1. ramsdellite TiO2 (Pnma, orthorhombic): GW (G0W0@r²SCAN) computed smallest direct gap 4.249 eV; vs observed: TiO2 (anatase, I41/amd): smallest direct gap = 3.5 eV
2. Ag3 Cl1 I2 (Imm2, orthorhombic): HSE06 computed smallest direct gap 2.442 eV
3. Ba1 Mg2 O8 P2 (P-3, trigonal): r²SCAN computed smallest direct gap 5.517 eV
4. C2 N2 Te3 (Pnma, orthorhombic), +3.6% (100) biaxial strain, out-of-plane dimension fixed: HSEsol computed smallest direct gap 2.362 eV
5. Lu2 O7 Si2 (C2/m, monoclinic), +2.25% shear deformation between [001] and [010]: DD-RSH-CAM+SOC computed smallest direct gap 8.661 eV; vs observed: unstrained Lu2 O7 Si2 (C2/m): optical gap = 7.15 eV (10 K, exciton peak in synchrotron VUV luminescence excitation)
6. Ba1 O6 Sr1 Zr2 (R3m, rhombohedral), at 10 GPa: MS0 (remark: doubtful: the cell's symmetry or starting geometry may have kept it from a lower structure) computed smallest direct gap 3.949 eV
7. anosovite-type Ta3N5, +2.25% shear deformation between [001] and [010]: HSE06 computed smallest direct gap 2.437 eV
8. Ag2AlH5 (P4/mmm): HSE06 computed smallest direct gap 0.435 eV, mh* (harmonic average over directions) 0.402 m_e
9. Rh1 Sn1 Te1 (P21/c, monoclinic), at 1 GPa: HSE06 computed smallest direct gap 0.698 eV
10. Ag1 As2 K4 Rb1 (R-3m, rhombohedral): AM05 computed smallest direct gap 0.842 eV
11. O7 Ta1 Y3 (Cmcm, orthorhombic), +4.5% shear deformation between [001] and [100]: HSE12s computed smallest direct gap 5.432 eV
12. O4 Pb3 (Pbam, orthorhombic), ε_[100] = -0.5%, uniaxial: HSEsol+SOC computed smallest direct gap 2.555 eV, mh* (harmonic average over directions) 0.629 m_e
13. As4 Ca4 Cs1 K2 Rb1 (I4mm, tetragonal): HSE06 computed smallest direct gap 2.181 eV
14. KInI3 (R3): evGW0@r²SCAN computed smallest direct gap 2.687 eV
15. C1 Cl1 N1 (I4mm, tetragonal), at 1.5 GPa: LDA computed smallest direct gap 4.303 eV
16. Na2 Se4 Sn1 Zn1 (I-42m, tetragonal), at 2 GPa: evGW0@r²SCAN computed smallest direct gap 3.294 eV
17. F1 La2 N1 S1 (C2/m, monoclinic): HSE06 computed smallest direct gap 3.324 eV
18. 4H-SnS2: r²SCAN+D3(BJ) computed smallest direct gap 1.887 eV; vs observed: SnS2 (CdI2 type, P-3m1): smallest direct gap = 2.88 eV (single crystal, forbidden direct transitions, optical absorption)
19. Ni1 S4 Zr2 (Cm, monoclinic): BEEF-vdW (remark: doubtful: the gap is so narrow that the bands may be crossed or inverted) computed smallest direct gap 0.094 eV
20. Li1 O4 Rb1 W1 (P63, hexagonal): GW (G0W0@HSE06) computed smallest direct gap 7.339 eV
21. Ge1 Mo1 Si1 (P3212, trigonal), +1.5% biaxial strain parallel to (11-20): r²SCAN (remark: doubtful: the gap is so narrow that the bands may be crossed or inverted) computed smallest direct gap 0.530 eV
22. Ba2 Bi2 Mg1 (Cmc21, orthorhombic), ε_[010] = -2.4%, uniaxial: HSE06 computed smallest direct gap 0.924 eV
23. Li2CuTaSe2S2 (Fmm2): GW (G0W0@HSE06) computed smallest direct gap 2.702 eV
24. Cd4 Hg1 S1 Te4 (R3m, rhombohedral): GW (G0W0@r²SCAN) computed smallest direct gap 0.656 eV